Hf-Ga-Zn compound HfGaZn (Imma)
functional: GGA-PBEsol
remark: without LO-TO splitting
maximum zone-center phonon frequency (no LO-TO splitting): 306 cm^-1

V₂TiSiC₄ (P3m1), +1.5% strain applied along the [0001] axis
functional: WC
cell volume per atom: 11.5 A^3/atom

CoAu2CuSn2 (Immm), -1.5% uniaxial strain along [100]
functional: PET-OMat-S (machine-learned potential)
remark: not the ground state; without LO-TO splitting
maximum zone-center phonon frequency (no LO-TO splitting): 188 cm^-1

InGaN₂ (indium gallium nitride) (P3m1), at 1.5 GPa
functional: TASK
calculated electronic band gap: 1.24 eV
experimental value: In0.5Ga0.5N (alloy, wurtzite, P63mc): band gap 1.75 eV (film, 295 K, optical absorption)